{"formula": "N1 O3 S4 Ta1 Zr3", "sg": "C2/m", "xc": "DFT-HSE06", "theoretical band gap [eV]": 1.58}
{"formula": "Ca1 O3 Tl4", "sg": "R-3m", "xc": "HSE06 with spin-orbit coupling", "theoretical band gap [eV]": 1.24}
{"formula": "Ga2 In1 N3", "sg": "Imm2", "xc": "r²SCANh", "theoretical band gap [eV]": 1.75}
{"formula": "Ir7Si", "sg": "P4/mmm", "xc": "DFT-r2SCAN", "theoretical band gap [eV]": 0.00}
{"formula": "Na2LiMgB6C6", "sg": "P312", "xc": "DFT-r2SCAN", "theoretical band gap [eV]": 0.00}
{"formula": "Mg1 P2 Si5", "sg": "P-4m2", "xc": "DFT-HSE06", "theoretical band gap [eV]": 0.88}
{"formula": "Cs2 Pb1 Zn1", "sg": "Cmcm", "xc": "DFT-r2SCAN", "theoretical band gap [eV]": 0.69}
{"formula": "In14 Mg3 N24 Sn3 Y4", "sg": "P3", "xc": "HSEsol", "theoretical band gap [eV]": 1.30}
{"formula": "Si1 Te1", "sg": "Pnma", "xc": "HSE06+D3", "theoretical band gap [eV]": 0.30, "measured": "Si1 Te1 (amorphous): optical gap = 1.24 eV (mobility edge to mobility edge transition, pump-probe reflectivity)"}
{"formula": "Cl6 Ge1 In2", "sg": "Fm-3m", "xc": "DFT-HSE06", "theoretical band gap [eV]": 1.77}
{"formula": "As6 Ge1 Si7", "sg": "C2/m", "xc": "r²SCAN0", "theoretical band gap [eV]": 2.01}
{"formula": "Au7 Ga3 In1 O14 Rh3", "sg": "P-3", "xc": "DFT-HSE06", "theoretical band gap [eV]": 1.65}
{"formula": "orthorhombic GeS", "sg": "Pnma", "xc": "DFT-HSE06", "theoretical band gap [eV]": 0.50, "measured": "band gap = 1.56 eV (orthorhombic layered alpha-GeS, 300 K, optical absorption)"}
{"formula": "hexagonal TiB2", "xc": "DFT-r2SCAN", "theoretical band gap [eV]": 0.00, "measured": "band gap = 0 eV (a metal, no gap)"}
{"formula": "Mg5 O1 S4", "sg": "P3m1", "xc": "DFT-HSE06", "theoretical band gap [eV]": 2.75}
{"formula": "Bi1 Cs1 O6 Y2", "sg": "R-3", "xc": "DFT-r2SCAN", "theoretical band gap [eV]": 2.55}
{"formula": "Cu2HgGeTeS3", "sg": "Cm", "xc": "DFT-HSE06", "theoretical band gap [eV]": 0.88}
{"formula": "Fe1 O4 Pr1", "sg": "Cmc2_1", "xc": "DFT-r2SCAN", "remark": "4f levels left out", "theoretical band gap [eV]": 0.22}
{"formula": "Ag3 Se4 Ta1", "sg": "P-43m", "xc": "DFT-HSE06", "theoretical band gap [eV]": 2.50}
{"formula": "As2 Ru2 Zn1", "sg": "P-4c2", "xc": "DFT-HSE06", "theoretical band gap [eV]": 0.90}
{"formula": "Mg1 O3 Pt1", "sg": "R-3", "xc": "DFT-HSE06", "theoretical band gap [eV]": 3.92}
{"formula": "Bi8 Ga4 Rb4 Sb4 Sn1 Zn6", "sg": "I-42m", "xc": "DFT-HSE06", "theoretical band gap [eV]": 0.75}
{"formula": "Ag2 Ru3 Te7", "sg": "Pmn2_1", "xc": "DFT-r2SCAN", "theoretical band gap [eV]": 0.00}
{"formula": "Al1 Ba3 F1 O4", "sg": "I4/mcm", "xc": "DFT-HSE06", "theoretical band gap [eV]": 5.47}